Li(H2SeO3)(HSeO3) (lithium trihydrogen selenite) in Pc, on the r2SCAN structure; CAM-B3LYP; calculated energy gap 9.1 eV [measured: optical gap 4.9 eV (single crystal, 298 K, approximate value, optical absorption edge)]
K4Nb2S11 (potassium niobium sulfide) in Pca21, on the r2SCAN+rVV10 structure; HISS; calculated energy gap 2.7 eV
antifluorite rubidium sulphide; DFT-HSE06; calculated energy gap 2.9 eV
marcasite-type OsP2 in Pnnm, on the r2SCAN structure; G0W0@PBE; calculated energy gap 1.1 eV [measured: optical gap 1.2 eV (ceramic, 298 K, approximate, sintered sample, diffuse reflectance)]
rock-salt strontium monotelluride, on the r2SCAN+rVV10 structure; r2SCANh; calculated energy gap 2.6 eV [measured: smallest direct gap 3.6 eV (optical spectroscopy)]
KNb3O8 (potassium triniobate) in Cmcm, on the r2SCAN structure; G0W0@PBE; calculated energy gap 4.5 eV [measured: optical gap 3.06 eV (solid-state synthesis, photocatalyst powder)]
rock-salt RbBr in Fm-3m, on the r2SCAN+rVV10 structure; B3LYP; calculated energy gap 5.8 eV [measured: band gap 7.2 eV (rock salt, mostly low-temperature values)]
KSi2P3 in C2/c; rVV10; calculated energy gap 1.1 eV
Cu2ZnGeSe4 (CZGSe) in I-4; DFT-HSE06; calculated energy gap 1.2 eV [measured: band gap 1.38 eV (powder, diffuse reflectance)]
HgIn2Te4 in I-42m, on the r2SCAN+rVV10 structure; G0W0@HSE06; calculated energy gap 1.5 eV [measured: band gap 0.9 eV (defect stannite, single crystal, 300 K, direct, E perpendicular to c, electroreflectance)]
Hg2SO4 (mercurous sulphate) in P2/c; DFT-HSE06; calculated energy gap 3.4 eV
Rb2Zn3Se4O12 in P21/c, on the r2SCAN structure; B3LYP; calculated energy gap 6.0 eV
Eu2O2(SO4) in C2/c; r2SCAN+D4; calculated energy gap 0.0 eV
phenacite-type lithium tungsten oxide; PBE+U; calculated energy gap 5.2 eV [measured: optical gap 3.5 eV (indirect-transition Tauc fit, Kubelka-Munk Tauc plot)]
Ba6SbB3S12 in P21/c; vdW-DF2; calculated energy gap 2.6 eV
B1 rubidium chloride, on the r2SCAN+rVV10 structure; QSGW; calculated energy gap 9.6 eV [measured: band gap 8.2 eV (NaCl type)]